Q: What does DFT (LDA) give for KAlTe₂ (space group No. 140)?
A: The heat of formation is -0.79 eV atom⁻¹.

Task: estimate the DFT (LDA) result for InGa₂AlSb₄ (space group No. 8) (remark: doubtful: it includes the strain energy of another functional's geometry).
Answer: heat of formation -0.09 eV atom⁻¹

Q: What does PBE+D3(BJ) give for GaTaTe₄ (space group No. 10)?
A: The heat of formation is -0.18 eV atom⁻¹.

Task: estimate the MACE-MPA-0 (machine-learned potential) result for a two-dimensional crystal of TiTaS₂Te₂ (space group No. 12) (1L nanosheet) (remark: doubtful: it includes the strain energy of another functional's geometry).
Answer: heat of formation -0.84 eV atom⁻¹

Task: estimate the DFT-PBE result for BaSrHfTiO₆ (space group No. 47).
Answer: heat of formation -3.25 eV atom⁻¹

Task: estimate the optB88-vdW result for LaPt5 (space group P6/mmm).
Answer: heat of formation -0.79 eV atom⁻¹

Q: What does DFT (LDA) give for ordered Ga₀.₈Al₀.₂P (space group No. 44) (remark: doubtful: it includes the strain energy of another functional's geometry)?
A: The heat of formation is -0.45 eV atom⁻¹.

Q: What does WC give for CdZnSeTe (space group No. 160)?
A: The heat of formation is -0.43 eV atom⁻¹.

Task: estimate the DFT-PBEsol result for high quartz (SiO₂) (remark: doubtful: it includes the strain energy of another functional's geometry).
Answer: heat of formation -2.87 eV atom⁻¹
In experiments on SiO2 (low quartz (α-quartz), P3121), the formation enthalpy is -910.9 kJ/mol (298 K).

Q: What does PET-OMat-S (machine-learned potential) give for 1T-HfS₂ (remark: doubtful: it includes the strain energy of another functional's geometry)?
A: The heat of formation is -1.57 eV atom⁻¹.

Task: estimate the PET-OMAD-S (machine-learned potential) result for SnHgS₂ (space group No. 160) (remark: doubtful: it includes the strain energy of another functional's geometry).
Answer: heat of formation -0.22 eV atom⁻¹

Task: estimate the DFT-PBEsol result for Mg2GeSiN4 (space group Pc).
Answer: heat of formation -0.97 eV atom⁻¹

Task: estimate the SevenNet-0 (machine-learned potential) result for PbSO3 (space group P21/m).
Answer: heat of formation -1.34 eV atom⁻¹
When PbSO3 (Pnma) is measured, the formation enthalpy is -657 kJ/mol (298.15 K).

Q: What does DFT-PBEsol give for B2 NiMn (space group No. 221)?
A: The heat of formation is 0.04 eV atom⁻¹.

Task: estimate the DFT-PBEsol result for L12 Au₃Cu.
Answer: heat of formation -0.03 eV atom⁻¹
When Au3Cu (phase not stated) is measured, the formation enthalpy is -16.1 kJ/mol (298 K).

Q: What does PET-OMat-S (machine-learned potential) give for Ca₂SbBr (space group No. 187)?
A: The heat of formation is -1.33 eV atom⁻¹.

Task: estimate the DFT-r2SCAN result for Na₆ZnSe₃S (space group No. 186).
Answer: heat of formation -1.23 eV atom⁻¹

Task: estimate the DFT-PBE result for InAl₂GaO₆ (space group No. 146) (remark: doubtful: it includes the strain energy of another functional's geometry).
Answer: heat of formation -2.25 eV atom⁻¹

Q: What does DFT-PBE give for ordered Sc₀.₅In₀.₅N (space group No. 59) (remark: doubtful: it includes the strain energy of another functional's geometry)?
A: The heat of formation is -0.74 eV atom⁻¹.

Task: estimate the DFT-PBEsol result for Cd₂Hg₂SeTe₃ (space group No. 8) (remark: doubtful: it includes the strain energy of another functional's geometry).
Answer: heat of formation -0.28 eV atom⁻¹

Task: estimate the DFT-r2SCAN result for kyanite (Al₂SiO₅).
Answer: heat of formation -3.26 eV atom⁻¹
In experiments on Al2SiO5 (P-1), the formation enthalpy is -2594 kJ/mol (298 K, NIST-JANAF thermochemical tables).

Q: What does DFT-r2SCAN give for SnGe2N4 (space group P21/m)?
A: The heat of formation is 0.00 eV atom⁻¹.

Q: What does DFT-r2SCAN give for La4Si3O12 (space group R-3m)?
A: The heat of formation is -3.39 eV atom⁻¹.

Q: What does rSCAN give for a two-dimensional crystal of SnPb₃S₂Se₂ (remark: doubtful: it includes the strain energy of another functional's geometry)?
A: The heat of formation is -0.53 eV atom⁻¹.

Q: What does DFT-PBE give for PdSeS (space group Pca21) (remark: doubtful: it includes the strain energy of another functional's geometry)?
A: The heat of formation is -0.24 eV atom⁻¹.

Task: estimate the rev-vdW-DF2 result for Hf2W2N5 (space group C2/m) (remark: doubtful: it includes the strain energy of another functional's geometry).
Answer: heat of formation -1.29 eV atom⁻¹

Task: estimate the DFT-PBEsol result for In₂AlGaS₆ (space group No. 146).
Answer: heat of formation -0.68 eV atom⁻¹

Task: estimate the revPBE result for PdSi (space group No. 198) (remark: doubtful: it includes the strain energy of another functional's geometry).
Answer: heat of formation -0.35 eV atom⁻¹
In experiments on PdSi (Pnma), the formation enthalpy is -57.8 kJ/mol.

Task: estimate the DFT-PBE result for Cd3F2Br3Cl (space group Fmm2).
Answer: heat of formation -1.30 eV atom⁻¹

Q: What does PET-OMAD-S+D3(BJ) (machine-learned potential) give for defect chalcopyrite CdAl₂Se₄?
A: The heat of formation is -0.71 eV atom⁻¹.

Task: estimate the PET-MAD-S 1.6 (machine-learned potential) result for a two-dimensional crystal of Bi₃Se₄ (space group No. 166) (1L nanosheet) (remark: doubtful: it includes the strain energy of another functional's geometry).
Answer: heat of formation -0.33 eV atom⁻¹

Task: estimate the DFT-PBE result for HfTaNbTiO₈ (space group No. 35).
Answer: heat of formation -2.90 eV atom⁻¹